| crystal | symmetry | system | method | remark | result | measured |
|---|---|---|---|---|---|---|
| InAl$_4$P$_5$ | #160 | - | r²SCAN | doubtful | lattice constant c 48.25 Å | - |
| ZnCl2 | I-42d | - | HSE06+BSE | - | binding energy of the lowest direct exciton 0.674 eV; energy of the lowest bright exciton 4.791 eV; refractive index at 589 nm with excitons 1.877 | refractive index 1.713 (α, at 589 nm, higher of two principal indices) |
| Ta2W4Mo | R-3m | -0.8% uniaxial strain along [0001] | EAM (force field) | - | lowest optical phonon at the zone centre (negative if imaginary) 112.5 cm⁻¹ | - |
| Zn$_4$SSe$_2$Te | #115 | - | GGA-PBEsol | - | elastic Debye temperature 272.1 K | - |
| CaZrNb$_2$B$_8$ | #71 | - | r²SCAN | - | density 5.590 g/cm³; mean distance to the nearest neighbour 2.038 Å; lattice constant a 3.114 Å; lattice constant b 5.415 Å; lattice constant c 14.22 Å; mean distance from the Zr site to its 18 nearest neighbours 2.773 Å | - |
| Na$_2$MnSnTe$_4$ | #81 | - | HSE | doubtful: it relaxed to a cell whose proportions differ from the given one's by over 8% | calculated band gap 2.02 eV | - |
| K$_2$SnH$_6$ | #164 | - | DFT-LDA | - | calculated smallest direct gap 0.858 eV | - |
| LiInS$_2$ | #140 | - | PET-OMAD-S (machine-learned potential) | without LO-TO splitting | top optical phonon 354 cm-1 | LiInS2 (Pna21): highest zone-centre phonon 400.4 cm⁻¹ (single crystal, polarized infrared reflectivity fit) |
| HfSb$_2$ | #129 | - | WC | - | density of states within about 0.2 eV of the Fermi level 0.377 states/eV per atom | - |
| Ba$_3$CdO$_4$ | #65 | - | r²SCAN | - | energy of formation -2.29 eV/atom | - |
| RbLi2YCl6 | R-3 | external pressure of 6 GPa | revM06 | - | calculated band gap 8.48 eV | - |
| PdAl$_4$Si | #141 | - | SevenNet-0 (machine-learned potential) | - | elastic constant C44 24.86 GPa; Poisson's ratio (Hill average) 0.407; longitudinal speed of sound in a polycrystal 5.771 km/s; transverse speed of sound in a polycrystal 2.289 km/s; elastic Debye temperature 296.0 K | - |
| Sb$_2$O$_2$S | #11 | - | MACE-MPA-0+D3(BJ) (machine-learned potential) | - | bulk modulus 33 GPa | - |
| CsRbLi$_2$BrCl$_3$ | #8 | - | HSE | - | calculated band gap 5.75 eV | - |
| Au2Al2STeSe2 | C2, no. 5 | - | PET-MAD-S 1.6 (machine-learned potential) | - | energy of formation -0.56 eV/atom | - |
| LiNbTeO$_6$ | #146 | - | GGA-PBEsol | - | elastic Debye temperature 621.1 K | - |
| Ag2SnGeBr6 | R3 | -3% uniaxial strain along [0001] | r²SCAN | - | lowest optical phonon at the zone centre (negative if imaginary) 27.15 cm⁻¹ | - |
| HfAlSi | #43 | - | r2SCAN+SOC | - | density of states within about 0.2 eV of the Fermi level 0.625 states/eV per atom | - |
| InGa$_4$N$_5$ | #119 | - | SOGGA11-X | - | calculated smallest direct gap 4.106 eV | In0.20Ga0.80N (alloy, P63mc): band gap 2.4 eV (film, 298 K, n-type, corrected for Fermi energy using interpolated electron mass, resonant Raman scattering) |
| zinc-blende GaN | #216 | under an applied pressure of 12 GPa | GGA-PBEsol | - | shear modulus (Hill average) 107.1 GPa; Young's modulus (Hill average) 279.6 GPa; elastic constant C11 316.7 GPa; elastic constant C12 199.5 GPa; elastic constant C44 160.3 GPa | GaN (F-43m): Young's modulus 293 GPa (film, Berkovich nanoindentation), C12 149 GPa (film, 515 nm, 295 K, surface Brillouin scattering), C44 157.7 GPa (film, 515 nm, 295 K, surface Brillouin scattering); GaN (F-43m) at ambient pressure: C11 285 GPa (4.7 K, picosecond acoustics); GaN (P63mc) at ambient pressure: shear modulus 118 GPa |
| Er$_2$SbO$_2$ | #139 | - | MS1 | - | volume 19.2 Å³/atom | - |
| VPd3 | Pm-3m | +1.5% uniaxial strain along [111] | PBEsol+DMFT | not the ground state | largest lasting moment of a d shell in the paramagnet 1.763 μB; largest instantaneous moment of a d shell 2.460 μB; mass enhancement of the quasiparticles 2.630 | - |
| Li$_2$CdGeBr$_6$ | #146 | - | TASK | - | hole mass (harmonic mean over directions) 1.832 m_e | - |
| SnGeO$_4$ | #109 | - | GGA-PBEsol | doubtful | static permittivity 16.7 | - |